Simulation summary

PBE+U predicts that ScCu2InO4 (P2/m, no. 10) has a calculated widest gap near the Fermi level of 1.377 eV and a calculated gap between filled and empty levels of 1.377 eV.

DFT-LDA gives Ca3Ag3P2As(10-10) (P-62m, no. 189) (6.0 Å thick film) (remark: doubtful: it includes the strain energy of another functional's geometry) a surface energy of 1.28 J/m2.

DFT (PBEsol) gives a neutral Cu antisite on the Cr site in CuCrHfSe4 (P2/m, no. 10) (28-atom cell, μi = μi(pure element)) a formation energy of 1.19 eV.

HSE06 hybrid DFT predicts that LaYGeI2 (R3m, no. 160) has a calculated band gap of 0.64 eV.

rigid-ion Morse (force field) predicts that MgZnSiGeO6 (R3, no. 146) has a volume of 9.5 Å³/atom.

DFT (PBEsol) predicts that a neutral vacancy on the Al sublattice in YAl2Ge2 (P-3m1, no. 164) (supercell of 30 atoms) has a mean outward shift of the defect site's first shell of neighbours of -0.008 Å and a largest shift of a host atom of 0.161 Å.

DFT (PBEsol) predicts that In2Al2N3As(010) (Cm, no. 8) (8.8 Å thick film) has a surface energy of 0.88 J/m2.

r2SCAN+D3(BJ)-ATM predicts that a (100) slab of barium zirconate (BaZrO3) (I4/mcm, no. 140) (6.0 Å thick film) has an ionization potential of 4.95 eV.

GLLB-SC gives a nanosheet of WMoS2Se2 (Pm, no. 6) (thickness 1 layer) a hole mass (harmonic mean over directions) of 0.491 m_e.

DFT-LDA gives a neutral vacancy on the Rb sublattice in cubic rubidium calcium fluoride (supercell of 40 atoms) a net spin moment of the cell of 0.963 μB.

revPBE gives La2ZnHg (Fm-3m, no. 225) a density of states within about 0.4 eV of the Fermi level of 1.037 states/eV per atom.

DFT (PBE) predicts that Heusler CrFe2Al(110) (5.9 Å thick film) (remark: doubtful) has a density of states within about 0.2 eV of the Fermi level of 1.043 states/eV per atom, a spin polarisation near the Fermi level of -44.41 % and a largest spin moment on one atom of 1.947 μB.

PET-MAD-S 1.6 (machine-learned potential) gives a nanosheet of Ta2Rh2TeS7 a formation energy of -0.93 eV/atom.

r2SCAN meta-GGA predicts that P substituting for C in HfNbC2 (P3m1, no. 156) (substituted fraction x = 1/18) has a substitution energy of 0.46 eV.

MACE-MPA-0 (machine-learned potential) predicts that Zn substituting for Al in Ge2SbAlTe5 (P3m1, no. 156) (substituted fraction x = 1/4) (remark: doubtful: it includes the strain energy of another functional's geometry) has a substitution energy of 0.22 eV.

DFT (PBE) gives a (100) slab of lithium metagermanate (Li2GeO3) (Cmc2_1, no. 36) (4.8 Å thick film) a surface energy of 0.55 J/m2.

PBE+D3 predicts that the (0001) surface of beta-Sn3N4 (P63/m) (6.9 Å film) has an electron affinity of 5.53 eV.

DFT-LDA predicts that a neutral Cu antisite on the Al site in 2H Cu3Al martensite (supercell of 32 atoms) has a density of states within about 0.4 eV of the Fermi level of 0.306 states/eV per atom.

DFT-LDA predicts that ZrTiC2(11-20) (R-3m, no. 166) (9.6 Å thick film) has a density of states within about 0.2 eV of the Fermi level of 0.370 states/eV per atom.

DFT (PBE) gives the (100) surface of Au3In (Pmmn) (9.4 Å film) a work function of 4.67 eV.

EAM (force field) predicts that Fe7Co5NiPt (Amm2, no. 38) (remark: doubtful: the cell and its end members may not have kept one structure) has an energy of mixing from Fe7Co5Ni2 and Fe7Co5Pt2 in the Cmmm structure of -2.678 meV/atom.

HSE06@PBE predicts that the (010) surface of Sr3As4 (Fdd2) (8.9 Å film) has an electron affinity of 2.39 eV.

HSE03 predicts that Mn substituting for Cd in wurtzite cadmium telluride (P6_3mc, no. 186) (biaxial ε∥ = +1.6% on (0001), 5.56% Mn) has a calculated widest gap near the Fermi level of 1.373 eV, a calculated gap between filled and empty levels of 1.373 eV, a net spin moment of the cell of 5 μB and a largest spin moment on one atom of 4.433 μB. As measured, CdTe (P63mc) has a band gap of 1.47 eV (film, UV-Vis absorption).

DFT-LDA gives a (100) slab of lithium thiogallate (LiGaS2) (Pmn2_1, no. 31) (5.7 Å thick film) a calculated smallest direct gap of 2.206 eV. In experiments on bulk LiGaS2 (Pna21), the band gap is 4.15 eV.

DFT (PBE) predicts that rock-salt titanium carbide(110) (9.2 Å thick film) has a calculated band gap of 0.00 eV.

PBE+D3(BJ) gives a neutral P antisite on the As site (site 8 of 8) in As4P (Cm, no. 8) (30-site supercell, μ_P at the P-rich limit) a formation energy of 0.09 eV.

WC predicts that Tl2TiF6 (P-3m1) (remark: doubtful: it includes the strain energy of another functional's geometry) has a formation energy of -2.72 eV/atom.

DFT (PBEsol) gives YSc2N3(010) (Immm, no. 71) (6.9 Å thick film) a surface energy of 1.22 J/m2.

DFT (PBE) predicts that N substituting for O in Ba2LaTaO6 (R-3, no. 148) (dopant: N, 8.33%) has a calculated widest gap near the Fermi level of 2.114 eV and a calculated gap between filled and empty levels of 0.469 eV.

PBE+rVV10L predicts that a nanosheet of TaNbSn4Se12 (remark: doubtful: it includes the strain energy of another functional's geometry) has an energy of mixing from NbSn2Se6 and TaSn2Se6 as such sheets of -0.659 meV/atom.

DFT (PBE) predicts that N substituting for O (site 2 of 3) in tantalum pentoxide (Ta2O5) (Cmmm, no. 65) (dopant: N, 20%) has a lattice constant a of 3.927 Å, a lattice constant b of 13.25 Å, a lattice constant c of 3.904 Å, a mean distance from the doped site to its 3 nearest neighbours of 2.095 Å and a change in volume per atom of 2.550 %.

DFT (PBE) predicts that a nanosheet of La2C2IBr (remark: doubtful) has a work function of 4.67 eV.